DFT results

Al$_{2}$GaP$_{2}$As [Imm2] by HSEsol → calculated E$_{g}$ 2.04 eV
AlB2PAs2 [Imm2], +2% uniaxial strain along [010], other dimensions held by r2SCAN → calculated lowest direct bandgap 1.542 eV
K2NaTlI4 [P2/m] by PBEsol → calculated E$_{g}$ 3.20 eV
AsCu$_{3}$ [Pm-3m], at 3 gigapascals by rMS-RPBEl (remark: doubtful) → average v$_{F}$ 9.627 10⁵ m/s
Sc3LiIn3Si2 [P-62m] by r2SCAN → resistivity ρ at 300 K 37.1 μΩ·cm
GeAs2Te4 [R-3m], +2.4% biaxial strain in the (0001) plane by LDA (remark: without LO-TO splitting) → highest Γ-point phonon frequency 188 1/cm
InSb$_{3}$STe$_{3}$Se$_{2}$ [Cm] by r2SCAN+D3(BJ)-ATM → mean atomic volume 29.9 Å^3/atom
Sr2As2O2Te2Se [C2/m] by HSE06 → calculated E$_{g}$ 1.16 eV
cubic barium zirconate, under uniaxial strain of -2% in the [001] direction by LDA → calculated E$_{g}$ 3.04 eV; vs experimental value: unstrained BaZrO3 (perovskite, Pm-3m): band gap 5.0 eV (powder, optical spectroscopy)
Zn$_{2}$Mg$_{2}$STe$_{2}$Se [Pm] by HSE06 → electron effective mass m* 0.19 m₀
LaSF (lanthanum fluorosulfide) [R-3m] by r2SCAN → lattice parameter a 4.278 Å, unit-cell edge length c 26.41 Å, D$_{calc}$ 4.521 g/cm³, mean NN distance 2.685 Å; vs experimental value: LaSF (tetragonal PbFCl type, P4/nmm): density 5.54 g/cm³ (X-ray density)
Co2HfSi2 [I4/mmm] by r2SCAN → enthalpy of formation -0.70 eV/atom
SrAl2P2 [P63/mmc] by PBEsol → elastic constant C$_{44}$ 41.47 GPa, Poisson's ratio ν$_{H}$ in the Hill approximation 0.229, speed of sound (longitudinal, polycrystalline) 6.509 km/s, polycrystalline transverse sound velocity 3.858 km/s, Debye temperature Θ$_{D}$ from the average sound velocity 451.4 K
AlCa$_{3}$O [Pm-3m] by TM → mean atomic volume 22.4 Å^3/atom
MgScTiCSn [Pmmm], under uniaxial strain of +2.25% in the [010] direction by HSE06 (remark: without LO-TO splitting) → highest Γ-point phonon frequency 595 1/cm
Be$_{2}$Sn$_{2}$P$_{3}$Bi [C2] by LAK (remark: doubtful: it includes the strain energy of another functional's geometry) → enthalpy of formation -0.07 eV/atom
ZrMg$_{2}$S$_{2}$O$_{2}$ [Cm] by r2SCAN → electron effective mass m* 1.52 m₀
Ta2O5 [Pmmn], -1% biaxial strain in the (001) plane by r2SCAN → mean atomic volume 13.6 Å^3/atom; vs experimental value: unstrained Ta2O5 (Pmmm): volume 12.73 Å³/atom (diffraction)
Cu$_{2}$LuLaO$_{2}$Se$_{2}$ [P4mm], +2% isotropic strain within the (100) plane by r2SCAN → mean atomic volume 17.4 Å^3/atom
Ga$_{3}$Ba$_{2}$Si [P-6m2] by PET-OMAD-S (machine-learned potential) → polycrystalline shear modulus in the Voigt-Reuss-Hill approximation 27.59 GPa, Young's modulus E in the Hill approximation 67.70 GPa, elastic constant C$_{11}$ 82.35 GPa, elastic constant C$_{12}$ 26.25 GPa, elastic constant C$_{13}$ 23.04 GPa, elastic constant C$_{33}$ 65.21 GPa
HgTi$_{2}$Br$_{4}$ [C2/m] by BEEF-vdW (remark: doubtful: the gap is so narrow that the bands may be inverted) → directional harmonic mean hole mass ⟨1/m$_{h}$*⟩⁻¹ 2.024 m₀
CaSr$_{2}$O$_{3}$ [P-3m1], +0.5% isotropic strain within the (0001) plane by G0W0+BSE → refractive index n at 589 nm with electron-hole interaction 1.958
Sc6Sn2SiTe3 [C2/m] by r2SCAN → density of states within about 0.4 eV of the Fermi energy 0.241 states/eV per atom
AuScO$_{2}$ [R-3m] by vdW-DF2 → electron effective mass m* 0.59 m₀